In the lab, SiO2 (P42/mnm) shows an optical gap of 8.75 eV (single crystal, 290 K, optical absorption threshold). Calculations on SiO2 [P6222, hexagonal] with HSE06@PBE yield a computed minimum direct band gap of 7.726 eV.